Simulation summary

At the r2SCAN level, trigonal Li3ScB2O6 in P-3 (remark: without LO-TO splitting) shows a top optical phonon of 1236 cm⁻¹.

At the r2SCAN+rVV10 level, BaCaNI in R-3m shows a theoretical Kane energy of the transition across the least direct gap of 0.01 eV.

At the r2SCAN+D4 level, trigonal MoBTe3 in P-3m1 (remark: or more) shows an electron mass in the heaviest direction of 50 mₑ.

At the Boltzmann equation in PET-MAD, on a structure that the potential relaxed and DFT didn't level, tetragonal Pt3BaSe4 in P4/m (temperature: 300) shows a share of the lattice thermal conductivity that is tunnelling between modes at 300 K by the Boltzmann equation in a learned potential of 1 %, a share of the heat-carrying phonons' scattering that is by four-phonon collisions at 300 K by the Boltzmann equation in a learned potential of 7 % and a free path beyond which half of the heat is carried at 300 K by the Boltzmann equation in a learned potential of 35.4 nm.

According to r2SCAN+rVV10, monoclinic B2S2O9 in C2 has a lowest optical vibration of 101 cm⁻¹, a highest vibration at Γ, with the longitudinal shift of 1456 cm⁻¹, a total width of the hyperbolic ranges of 638 cm⁻¹ and a lowest polar vibration of 556 cm⁻¹.

At the r2SCAN+rVV10 level, cubic TaAu3Te4 in P-43m (remark: without LO-TO splitting) shows a top optical phonon of 190 cm⁻¹.

According to r2SCAN+U, rhombohedral lithium aluminum molybdate (LiAlMo2O8) in R-3 has a volume of 21.3 Å³ per atom. When LiAlMo2O8 (P-1) is measured, the volume is 12.83 Å³/atom (diffraction).

At the r2SCAN+rVV10 level, Cs2Al2O3(O2) in C2/m shows an energy of formation of -2.45 eV per atom.

According to HSE06, RbSO2F in Cm has a theoretical band gap of 5.06 eV.

According to r2SCAN, LiAl2TaN4 in I-4 has a density of 5.41 g/cm³, an energy above competing phases of 122 meV/atom and a cohesive energy of 5.82 eV/atom.

At the r2SCAN level, orthorhombic CsHfO5As in Pna21 shows an electronic permittivity of 3.12, a lowest optical vibration at Γ of 35 cm⁻¹ and a highest vibration at Γ, with the longitudinal shift of 924 cm⁻¹.

At the evGW0 level, rhombohedral ScKSe2 in R-3m shows a theoretical band gap of 3.31 eV.